DFT results

PtNa2O2 in Immm, #71 (ε_[001] = +1.5%, uniaxial) was studied in DFT (PBE), where its static dielectric constant equals 9.6. Within r2SCAN meta-GGA, AlScN2 in Pna21, #33 is found to have a static dielectric constant of 11.9. sinoite (Si2N2O) ((010) in-plane biaxial strain of +2.4%, no out-of-plane cell relaxation) was studied in DFT (PBEsol), where its static dielectric constant equals 6.3. In experiments on unstrained Si2N2O (Cmc21), the static permittivity is 6.17 (dielectric measurement at 1 MHz). ZrLi2TeO6 in R3, #146 was studied in DFT (PBE), where its static dielectric constant equals 22.7. TiSrO3 in R3m, #160 (+0.75% isotropic strain within the (11-20) plane) was studied in DFT (PBE), where its static dielectric constant equals 93.3. In the lab, unstrained TiSrO3 (Pm-3m) shows a static permittivity of 310 (293 K). NaCl-type SrTe was studied in DFT (PBE), where its static dielectric constant equals 11.9. Within DFT (PBE), InAl3P2As2 in Pmm2 is found to have a static dielectric constant of 12.1. Within DFT (PBE), BCT-ZnO (remark: doubtful) is found to have a static dielectric constant of 10.5. When ZnO (P63mc) is measured, the static permittivity is 9 (300 K, bulk material). Within DFT (PBEsol), GaAlO3 in R3c, #161 (+1% isotropic strain within the (11-20) plane) is found to have a static dielectric constant of 13.0. KRbCl2 in P4/mmm, #123 (ε_[100] = +0.5%, uniaxial) was studied in r2SCAN meta-GGA, where its static dielectric constant equals 5.1. Within DFT (PBEsol), GaB2N2P in P3m1, #156 (remark: doubtful) is found to have a static dielectric constant of 11.3. Within r2SCAN meta-GGA, ZnMgO2 in R-3m, #166 (+3% strain along [11-20], no Poisson relaxation) is found to have a static dielectric constant of 18.6. rutile (TiO2) was studied in DFT (PBEsol), where its static dielectric constant equals 446.3. As measured, TiO2 (P42/mnm) has a static permittivity of 114 (rutile, pigment). HfAl2CdO6 in P-3m1, #164 (-1.5% isotropic strain within the (0001) plane) was studied in DFT (PBE), where its static dielectric constant equals 14.2. Within DFT (PBEsol), GeSi5N8 in R-3m, #166 (-2% isotropic strain within the (0001) plane) is found to have a static dielectric constant of 12.6. Within DFT (PBEsol), ZrGeO4 in Cmmm, #65 (ε_[100] = +3%, uniaxial) (remark: doubtful) is found to have a static dielectric constant of 26.1.